## Cr2Ti2HfN5 [R3m, #160], (10-10) plane strained biaxially by -2.4%
PBEsol results
density of states within about 0.2 eV of the Fermi level: 0.349 states/eV per atom
spin polarisation near the Fermi level: -13.60 %
largest spin moment on one atom: 1.817 μB
energy relative to the unstrained cell: 18.47 meV/atom
mean in-plane stress, positive in tension: -13.51 GPa

## CdAsP [C2, #5], at a pressure of 2 GPa
PET-OMAD-S (machine-learned potential) results
volume: 20 Å³/atom

## HgCdZn3SeTe4 [Pm, #6], uniaxial strain ∥ [010]: +3%
SevenNet-l3i5 (machine-learned potential) results
volume: 31 Å³/atom

## Mn2NiAu3 [Cmmm]
PET-OMat-S (machine-learned potential) results
elastic Debye temperature: 234.7 K

## C16H24Cl4CuN2 [C2, #5]
HSE06+D3 results
calculated band gap: 3.0 eV
measured: optical gap = 2.53 eV (ligand-to-metal charge-transfer edge)

## FeLuNS [P4/mmm, #123]
rSCAN results
remark: not the ground state
largest spin moment on one atom: 3.477 μB

## CuBa2O2Cl2 [I4/mmm, #139]
GAM results
calculated band gap: 0.0 eV

## AlMnBi2O6 [P4/mmm, #123]
r²SCAN results
net magnetic moment: 0.4 μB/atom

## HfCr4Se8 [P-3m1, #164]
LDA results
density of states within about 0.4 eV of the Fermi level: 0.506 states/eV per atom
spin polarisation near the Fermi level: 43.78 %
largest spin moment on one atom: 2.632 μB

## Ni7Pd2 [P-31m]
GAM results
formation energy: 0.1 eV/atom

## CdGeTeO6 [P312, #149]
SCAN results
volume: 12 Å³/atom

## WNi7 [P-6m2]
PET-OMat-S (machine-learned potential) results
bulk modulus: 220 GPa